Simulation summary

GGA-PBE run on GaAl₂N₃ (space group Cm, No. 8), Cm order with 50% unlike pairs finished: computed Eg = 3.42 eV [experimental value: GaAl2N3 (alloy, P63mc): band gap = 4.87 eV (film, optical transmittance and reflectance)]
HSE06@PBE run on Ga₃PAs₂ (space group Imm2, No. 44) finished: computed Eg = 1.72 eV
PBE0@PBE run on ordered Ge₀.₇₅Si₀.₂₅ (space group R3m, No. 160), -0.75% biaxial strain in the (0001) plane finished: computed Eg = 1.49 eV
LDA run on ordered Al₁.₅Ga₀.₅O₃ (space group Cm, No. 8) finished: computed Eg = 3.52 eV [experimental value: Al1.5Ga0.5O3 (alloy, R-3c): band gap = 7.88 eV (film, XPS energy-loss onset)]
PBE0 run on Cu₂O (space group Pn3̄m, No. 224), +3% uniaxial strain along [111] finished: computed Eg = 2.56 eV [experimental value: unstrained Cu2O (cuprite, Pn-3m): band gap = 2.0 eV]
GW (G0W0@PBE) run on 2H-WSe₂ (remark: doubtful) finished: computed Eg = 1.58 eV [experimental value: band gap = 1.2 eV (n-type)]
HSE06@PBE run on W₂MoS₃Se₃, nanosheet, +2.4% uniaxial strain in its plane, at right angles to a shortest lattice vector, other dimensions held finished: computed Eg = 2.19 eV
HSE06 run on ordered MgS₀.₇₅Te₀.₂₅ (space group P3m1, No. 156) finished: computed Eg = 2.27 eV
PW91 run on ordered In₀.₅Ga₀.₅As (space group Cm, No. 8) finished: computed Eg = 0.00 eV [experimental value: In0.5Ga0.5As (alloy): band gap = 0.8 eV (polycrystal, 100 K, direct, n = 5e16 to 2.5e18 cm-3, photoconductivity)]
HSE06@PBE run on CsCl (space group Pm3̄m, No. 221), -3% biaxial strain in the (110) plane finished: computed Eg = 6.37 eV [experimental value: unstrained CsCl (Pm-3m): band gap = 8.3 eV]
HSE06@PBE run on ordered Ge₀.₅Si₀.₅O₂ (space group P2₁, No. 4), +2% uniaxial strain along [100] finished: computed Eg = 5.89 eV
HSE06@PBE run on In₂AlGaP₄ (space group Pm, No. 6) finished: computed Eg = 1.67 eV [experimental value: Al0.25Ga0.25In0.5P (alloy, F-43m): band gap = 2.25 eV (disordered alloy, at direct-indirect crossover composition)]
HSE06@PBE run on BaPCl (space group Cc, No. 9) finished: computed Eg = 1.69 eV
PBE+D3 run on Au₅CuSn₆ (space group P3̄m1, No. 164), -1.6% biaxial strain in the (0001) plane finished: computed Eg = 0.00 eV
LDA run on PdNiSi₂ (space group Pmn2₁, No. 31), +2% uniaxial strain along [001] finished: computed Eg = 0.00 eV
PBE0@PBE run on SnGe₂N₄ (space group R3m, No. 160), +2.4% biaxial strain in the (0001) plane finished: computed Eg = 2.04 eV
GGA-PBEsol run on ZrTiS6, sheet, +3% biaxial strain in its plane finished: computed Eg = 0.65 eV
LDA run on ordered CdTe₀.₂₅S₀.₇₅ (space group P4̄3m, No. 215), +2.4% uniaxial strain along [111] finished: computed Eg = 0.44 eV
PBEsol+D3(BJ) run on klockmannite CuSe (space group P63/mmc) finished: computed Eg = 0.00 eV
PBE0@PBE run on Ga5AlN6 (space group P3m1), +1% uniaxial strain along [11-20] finished: computed Eg = 4.08 eV
HSEsol run on hexagonal GeO₂ finished: computed Eg = 5.24 eV [experimental value: band gap = 6.6 eV (hexagonal, quartz type)]
GW (G0W0@PBE) run on B3 ZnO finished: computed Eg = 1.54 eV [experimental value: band gap = 3.27 eV (zinc blende)]
GW (G0W0@PBE) run on SnPtS₄ (space group P2/m, No. 10), +2% biaxial strain in the (001) plane, other dimensions held finished: computed Eg = 1.63 eV
GGA-PBEsol run on HgNb2 (space group P63/mmc) finished: computed Eg = 0.00 eV